DFT results

PBE gives Li6GeWS8 (space group P-42m, tetragonal) (remark: without LO-TO splitting) a maximum zone-center phonon frequency (no LO-TO splitting) of 473 cm-1.
GFN1-xTB (tight binding) gives AlGa5N6 (space group Cm, monoclinic) a VRH shear modulus G of 52.12 GPa, an E_VRH of 132.7 GPa, an isotropic Poisson ratio (VRH) of 0.273, a calculated Vickers hardness (empirical relation) of 7.870 GPa, an isotropic aggregate VP of 5.809 km s⁻¹ and a transverse acoustic velocity vT in polycrystalline form of 3.245 km s⁻¹.
PBEsol gives Hg2Re2O7 (space group Fd-3m) a net magnetization of 0.09 Bohr magnetons per atom.
PBEsol predicts that CuAu-ordered GaP0.5As0.5 has a V/N of 21.3 A^3/atom.
LDA predicts that ZrSiN2O (space group Cm) has a computed minimum direct band gap of 2.623 eV.
RPBE gives cubic cadmium selenide (space group F-43m, cubic) a VRH shear modulus G of 13.78 GPa, an E_VRH of 37.04 GPa, a c44 of 20.02 GPa, a transverse acoustic velocity vT in polycrystalline form of 1.658 km s⁻¹ and a ΘD (elastic) of 175.2 K. Experimentally, CdSe (F-43m) has a Young's modulus of 53 GPa (film, on GaSb (211)B substrate, nanoindentation). Experimentally, CdSe (P63mc) has a shear modulus of 15.3 GPa, a transverse speed of sound of 1.622 km/s (polycrystal, 295 K, ultrasonic pulse-echo) and a Debye temperature of 181 K.
LDA (VWN) predicts that B2 FeCo (space group Pm-3m, cubic) has a net magnetization of 2.19 Bohr magnetons per atom. As measured, it has a saturation moment per atom of 2.42 μB (magnetization).
PBE predicts that GaBAs2 (space group R3m, rhombohedral) (same cell size and shape as GaBP2) (remark: without LO-TO splitting) has a maximum zone-center phonon frequency (no LO-TO splitting) of 711 cm-1.
PBEsol gives Nb2Ta2TiN5 (space group R-3m, rhombohedral) a V/N of 10.3 A^3/atom.
PET-OMAD-S (machine-learned potential) predicts that Hg6TeS2Se3 (space group C2, monoclinic) has a bulk modulus K of 50 GPa.
revPBE predicts that MoTiAu2O6 (space group P4/mmm, tetragonal) (remark: doubtful: it includes the strain energy of another functional's geometry) has an enthalpy of formation of -1.20 eV per atom.
r2SCAN predicts that a nanosheet of tungsten dioxide has an EA of 5.18 eV.
PBE predicts that dolomite-type CdMgC2O6 ((0001) plane strained biaxially by -1%) has an a-axis length of 4.797 Å, a lattice parameter c of 16.03 Å, a ρ of 4.003 g cm⁻³, a mean nearest-neighbor separation of 1.482 Å, a shortest C nearest-neighbour distance of 1.297 Å and a d_max from C to its first coordination shell of 1.297 Å. Measurements on unstrained CdMgC2O6 (R-3) find a = 4.779, c = 15.688 Å (295 K, powder XRD).
r2SCAN predicts that Ta2O5 (space group I4/mmm) has a computed minimum direct band gap of 2.068 eV. Experiment gives Ta2O5 (Amm2) a band gap of 4.0 eV (powder, diffuse reflectance).
PET-OMAD-S (machine-learned potential) predicts that Al2Ga2N3P (space group Pmm2, orthorhombic) has an enthalpy of formation of -0.75 eV per atom.
SevenNet-0 (machine-learned potential) gives Y3ScO6 (space group R3) a V/N of 14.2 A^3/atom.
PBE+D3(BJ) predicts that wurtzite cuprous iodide (space group P6_3mc, hexagonal) has a V/N of 27.0 A^3/atom. Experimentally, CuI (P63mc) has a volume of 28.51 Å³/atom (diffraction).
GFN1-xTB (tight binding) predicts that nickel monosilicide (space group P6_3/mmc, hexagonal) (NiAs-type input structure) has a V/N of 14.2 A^3/atom. Measurements on NiSi (Pnma) find a volume of 12.10 Å³/atom (diffraction).
GFN1-xTB (tight binding) predicts that wurtzite indium(III) phosphide has a V/N of 26.7 A^3/atom. Measurements on InP (F-43m) find a volume of 25.27 Å³/atom (diffraction).
PET-MAD-S 1.6 (machine-learned potential) predicts that Au2Ag (space group Cmcm, orthorhombic) ((001) plane strained biaxially by +1%) has an energy relative to the unstrained structure of 0.892 meV atom⁻¹ and a half-trace of the in-plane stress tensor (compression negative) of 0.764 GPa.
LDA predicts that Co5Cu (space group P-6m2) (-1.5% biaxial strain in the (0001) plane) has a net magnetization of 1.27 Bohr magnetons per atom.
PBE gives BiAu2S3 (space group P2_1/c, monoclinic) (remark: doubtful: it includes the strain energy of another functional's geometry) an enthalpy of formation of -0.15 eV per atom.
RPBE gives AuPt (space group Fd-3m, cubic) a density of electronic states g(E) within roughly 0.4 eV on either side of the Fermi level of 0.652 states/eV per atom.
PBE+D3(BJ) predicts that ordered AlSe0.75S0.25 (space group R3m, rhombohedral) has a V/N of 23.7 A^3/atom.
PBE gives Eu3GaO (space group Pm-3m) a V/N of 24.3 A^3/atom.
PBE gives zincblende aluminium phosphide a V/N of 20.9 A^3/atom.
r2SCAN predicts that double perovskite InAgCs2F6 (space group Fm-3m, cubic) (uniaxial [001] strain of +3%) has a V/N of 18.8 A^3/atom.
PBEsol predicts that Sn4Ni5Co3Ti4 (space group P-43m, cubic) (remark: doubtful: it includes the strain energy of another functional's geometry) has an enthalpy of formation of -0.39 eV per atom.
r2SCAN+rVV10 predicts that GeBiSb3Te7 (space group P3m1, trigonal) has an enthalpy of formation of -0.14 eV per atom.
revPBE predicts that manganese metal (space group Fm-3m, cubic) has a V/N of 11.0 A^3/atom. Experiment gives Mn (I-43m) a volume of 12.20 Å³/atom (diffraction).
r2SCAN gives TlSe-type InKS2 (space group I4/mcm, tetragonal) (same cell size and shape as TlInS2) a mh* (harmonic average over directions) of 1.042 m₀.
PBEsol gives NbTaAsP (space group Pmm2, orthorhombic) (under uniaxial strain of +1.6% in the [010] direction, other dimensions fixed) a density of electronic states g(E) within roughly 0.2 eV on either side of the Fermi level of 0.152 states/eV per atom, an energy relative to the unstrained structure of 3.934 meV atom⁻¹ and a stress along the uniaxial loading direction (positive for tension) of 5.012 GPa.